Calculated properties

Within r²SCAN, AlCuY2 (space group P4/mmm, tetragonal) is found to have a density of states N(E) averaged over approximately EF ± 0.2 eV of 0.648 states/eV per atom, an average vF of 3.713 10⁵ m/s, a free-carrier plasma energy averaged over all directions of 3.826 eV, a basal-plane Drude plasma energy ħω_p of 3.674 eV, an unscreened plasma frequency along c of 4.114 eV and a product of resistivity and electron mean free path, averaged over directions of 15.98 10⁻¹⁶ Ω m².
Within r2SCAN+SOC, Ga2ZnAuSr (space group I-4m2, tetragonal) is found to have a volume of 21 Å³/atom.
Within HISS+SOC, Al6Ga3ZrHf2 (space group Fmmm, orthorhombic) (at 4 GPa) is found to have a calculated band-gap energy of 0.0 eV.
Within TPSSh, ordered Hg0.125Zn0.875S0.75Te0.25 (space group P3m1, trigonal) (+3% biaxial strain in the (0001) plane) is found to have a calculated minimum vertical band gap of 0.954 eV.
Within PBEsol, V6C3N2 (space group C2/m) (on the lattice of Ti6C3N2) is found to have a density of states N(E) averaged over approximately EF ± 0.4 eV of 0.688 states/eV per atom.
CsCl-type CsI (space group Pm-3m) was studied in HSE06, where its calculated band-gap energy equals 4.7 eV. Experiment gives CsI (Pm-3m) a band gap of 6.3 eV (B2 (CsCl-type)).
GaSi2Ge (space group R3m, rhombohedral) was studied in TM (remark: doubtful: it includes the strain energy of another functional's geometry), where its heat of formation equals 0.3 eV/atom.
Within HSE12s, eta-Sn4Au (space group Ccce, orthorhombic) (+1.6% uniaxial strain along [001]) is found to have a volume of 26 Å³/atom. When unstrained Sn4Au (Aea2) is measured, the volume is 24.84 Å³/atom (diffraction).
ordered GaP0.2As0.8 (space group I-4m2, tetragonal) (-1.6% biaxial strain in the (001) plane) was studied in PET-MAD-S 1.6 (machine-learned potential), where its energy relative to the unstrained structure equals 3.987 meV/atom and its half-trace of the in-plane stress tensor (compression negative) equals -1.823 GPa.
Within LDA, KCl2F (space group P4/mmm, tetragonal) is found to have a c44 of -2.67 GPa.
Within r²SCAN, ZnS (space group P3m1) is found to have a unit cell dimension a of 3.808 angstrom, a lattice constant c of 24.94 angstrom, a density of 4.133 g/cm^3, a mean nearest-neighbor separation of 2.333 angstrom, a distance from zinc to the closest atom in its first coordination shell of 2.332 angstrom and a largest Zn–ligand distance in the first coordination shell of 2.338 angstrom. When ZnS (phase not stated) is measured, the density is 4.05 g/cm³.
Zn7Se6Te (space group R3m, rhombohedral) was studied in PBEsol, where its average electron effective mass equals 0.08 m₀.
Within MS-B86bl, ordered Zr2Ge0.5Si0.5 (space group I422, tetragonal) (-1.5% biaxial strain in the (100) plane) is found to have a volume of 19 Å³/atom.
CdAlLa2 (space group P4/mmm, tetragonal) was studied in r²SCAN, where its lowest optical phonon frequency at Γ (imaginary shown as negative) equals 77.31 1/cm.
Within HSE06, Mg2CdO3 (space group P3m1, trigonal) is found to have a volume of 13 Å³/atom.
Within HSE06, PtCuTiMg (space group F-43m, cubic) is found to have a density of states N(E) averaged over approximately EF ± 0.2 eV of 0.598 states/eV per atom and an average vF of 4.237 10⁵ m/s.